Computed values

* Na3TcO5 [#166]: r2SCAN meta-GGA magnetic moment 0.0 μB per atom
* Na2MnB2O5 [#41]: DFT (PBE) density 2.44 g/cm³, energy above competing phases 44 meV/atom, cohesive energy 5.46 eV/atom
* Ca2GeSiN4 [#8]: r2SCANh theoretical least direct gap 3.12 eV, density 3.76 g/cm³
* NaSrBr3 [R-3]: G0W0 with the Bethe-Salpeter equation (from r2SCAN) theoretical optical gap by G0W0 and the Bethe-Salpeter equation 6.65 eV, energy of the lowest direct exciton by G0W0 and the Bethe-Salpeter equation 6.65 eV, theoretical binding energy of the exciton that the optical gap counts 0.65 eV
* CaMgRh2In2 [#11], spin polarization neglected: r2SCAN meta-GGA bulk modulus 85 GPa
* Ni6Zn2B [#164]: r2SCAN meta-GGA density 8.56 g/cm³, energy above competing phases 71 meV/atom, cohesive energy 4.28 eV/atom, states at Fermi level 0.44 per eV per atom
* Cs3RbTe4 [#6]: r2SCAN+rVV10 density 4.84 g/cm³, energy above competing phases 5 meV/atom, cohesive energy 2.73 eV/atom
* orthorhombic LaFeO3 [#62]: HSE06 hybrid DFT theoretical band gap 3.6 eV
* Pb5S2I6 [#12]: r2SCAN+rVV10 formation energy -0.7 eV per atom
* ScMoC2 [#194]: r2SCAN meta-GGA formation energy -0.5 eV per atom
* chalcopyrite LiAlTe2: r2SCAN meta-GGA theoretical band gap 2.8 eV
* RbPaS3 [#221]: r2SCAN+rVV10 density 4.77 g/cm³, energy above competing phases -56 meV/atom, cohesive energy 5.19 eV/atom
* Na5TlO3 [#156]: HSE06 hybrid DFT magnetic moment 0.0 μB per atom
* LiTa2WAu2 [#12]: r2SCAN meta-GGA shear modulus 41 GPa, Young's modulus 114 GPa
* MnTcCl6 [#146]: r2SCAN+rVV10 density 3.20 g/cm³, energy above competing phases -33 meV/atom, cohesive energy 3.56 eV/atom
* CaMnC [#134]: r2SCAN meta-GGA largest atomic moment 2.96 μB, magnetisation 0.00 T, size of the spin polarisation at Fermi level 0.0 %, lead of parallel spins over the best other order -130 meV per magnetic atom
* Tl2ReI6 [#225]: r2SCAN meta-GGA volume 39 Å³ per atom
* Na5La6O6Br13 [#35]: r2SCAN meta-GGA density 4.64 g/cm³, energy above competing phases 48 meV/atom, cohesive energy 4.64 eV/atom
* Na5Mg3Ti2S10 [#12]: DFT (PBEsol) volume 19 Å³ per atom
* NaTl3V2O6F2 [#164]: r2SCAN+rVV10 shear modulus 16 GPa, Young's modulus 43 GPa
* TlLaSe4 [P4/nbm]: HSE06 hybrid DFT theoretical band gap 1.4 eV
* BaAgP [#109]: DFT (PBEsol) volume 25 Å³ per atom; vs lab value: BaAgP (P63/mmc): volume 25.76 Å³/atom (diffraction)
* Ba2OI2 [#72]: HSE06 hybrid DFT theoretical band gap 4.0 eV
* L12 Pt3Ga [Pm-3m]: r2SCAN meta-GGA bulk modulus 241 GPa
* trirutile Cr2WO6: HSE06 hybrid DFT theoretical band gap 2.9 eV
* Tl5InS3 [#143]: r2SCAN+rVV10 volume 29 Å³ per atom
* TiTaN3 [R3c]: r2SCAN meta-GGA density 8.17 g/cm³, cohesive energy 6.74 eV/atom
* NbReO6 [P-1]: r2SCAN+rVV10 density 5.80 g/cm³, cohesive energy 6.15 eV/atom
* MoF4 [#229]: r2SCAN+U volume 11 Å³ per atom
* ZnBe3O4 [#215]: r2SCANh magnetic moment 0.0 μB per atom
* PrSF [#129]: DFT (PBE) (remark: 4f moments left out) magnetic moment 0.0 μB per atom
* B2 LaMg [Pm-3m], compare: elements: DFT (PBE) volume in PBE 31.22 Å³ per atom, formation energy in PBE -0.117 eV per atom; vs lab value: volume 31.17 Å³/atom (diffraction), formation enthalpy -24.3 kJ/mol, or -0.126 eV/atom (298 K)